Calculated properties

We ran DFT-PBEsol on vanadium selenide (V3Se4) [C2/m] (spin-paired calculation) and found that its calculated band gap is 0.00 eV. We ran DFT-PBEsol on an ultrathin sheet of yttrium monochloride and found that its density of states within about 0.2 eV of the Fermi level is 1.565 states/eV per atom. We ran DFT-r2SCAN on VSbO3 [Cc] and found that its largest spin moment on one atom is 1.900 μB. When B2NP [P-6m2] is calculated with optB86b-vdW, the volume is 13.1 Å³ per atom. We ran DFT-r2SCAN on Nb2Ru4CuAl3 [Amm2] (+0.8% biaxial strain in the (010) plane) and found that its calculated band gap is 0.00 eV. We ran DFT-PBE on ScPt2In3 [R3m] and found that its formation energy is -0.66 eV per atom. When tin germanide (Sn3Ge) [C2/m] (uniaxial strain ∥ [100]: +1.5%, transverse dimensions constant) is calculated with SevenNet-0 (machine-learned potential) (remark: doubtful: it relaxed to a cell whose proportions differ from the given one's by over 8%), the energy relative to the unstrained cell is 1.643 meV/atom and the uniaxial stress, positive in tension is 1.270 GPa. When sodium strontium cobalt fluoride (NaSrCo2F7) [Imma] is calculated with PBE+U, the net magnetic moment is 0.00 μB per atom. We ran DFT-r2SCAN on intermetallic TiFe [Pm-3m] (+2.4% isotropic strain within the (001) plane) (remark: doubtful) and found that its density of states within about 0.2 eV of the Fermi level is 0.194 states/eV per atom. We ran GW (G0W0@PBE) on α-BeCl2 [Ibam] (+2% biaxial strain in the (100) plane) and found that its calculated band gap is 9.15 eV. In the lab, SnO2 (P42/mnm) shows a volume of 11.91 Å³/atom (diffraction). We ran DFT-r2SCAN on anatase-type SnO2 [I41/amd] and found that its volume is 13.6 Å³ per atom. When Ga4N3F3 [C2] is calculated with DFT-PBEsol, the formation energy is -1.18 eV per atom. When Ni3CuAl2 [P-6m2] is calculated with MACE-MPA-0 (machine-learned potential) (remark: without LO-TO splitting), the highest zone-center phonon frequency is 368 cm⁻¹. When NiCu [Cmmm] is calculated with WC, the formation energy is 0.06 eV per atom. We ran DFT-PBEsol on iron silicide (Fe2Si3) [P-4c2] (+0.75% isotropic strain within the (001) plane) and found that its volume is 11.8 Å³ per atom. When RuNbO4 [Cmmm] (+1.2% biaxial strain in the (001) plane) is calculated with DFT-PBE, the longest distance from Ru to its first shell of neighbours is 2.065 Å and the strain normal to the (001) plane is -1.046 %. We ran DFT-PBE on Sn3SiGe4 [P3m1] (-1.5% isotropic strain within the (11-20) plane) and found that its lowest optical phonon at the zone centre (negative if imaginary) is 28.46 cm⁻¹. When intermetallic Cu2InAl3 [Fmm2] (sheared by +2.25% between the [001] and [010] axes) is calculated with DFT (LDA), the calculated band gap is 0.00 eV. When cobalt tantalate [C2/m] (-1.6% isotropic strain within the (001) plane) is calculated with DFT-PBEsol, the longest distance from Ta to its first shell of neighbours is 2.320 Å and the strain normal to the (001) plane is 1.557 %. When an ultrathin sheet of SnGeBi4Te8 (uniaxial strain of +2% parallel to the shortest primitive vector) is calculated with DFT-HSE06, the calculated smallest direct gap is 1.250 eV. We ran DFT-PBE on tungsten platinum silicide (WPtSi) [Pnma] and found that its volume is 14.7 Å³ per atom. We ran PBE+U on spinel In2MnO4 and found that its largest spin moment on one atom is 4.610 μB. When VTiS3Se [P3m1] (lattice parameters set to TiMoS3Se values) is calculated with PBE+D3(BJ), the density of states within about 0.2 eV of the Fermi level is 0.379 states/eV per atom, the spin polarisation near the Fermi level is -36.70 % and the largest spin moment on one atom is 0.776 μB. When Ga4Al3P7 [R3m] is calculated with DFT (LDA), the mean electron effective mass is 0.37 electron masses.